compound  space group  case  functional  remark  result  experiment
Ti2ZrScP2  I4mm, #107  neutral phosphorus monovacancy (VP) (next to 4 Sc, 4 Ti and 1 Zr), 30 atoms per supercell, pure elements as reference  DFT (LDA)  doubtful: it includes the strain energy of another functional's geometry  defect formation energy 5.13 eV  -
D03 WTa3 (110)  Fm-3m, #225  6.9 Å thick  r2SCAN+SOC  -  surface energy 2.83 J/m2  -
monoclinic BaBiO3  C2/m  -  DFT-PBEsol  -  volume 16.4 Å³/atom  volume = 16.42 Å³/atom (diffraction)
NiPt5  Cmmm, #65  -  optB86b-vdW  -  calculated band gap 0.00 eV  -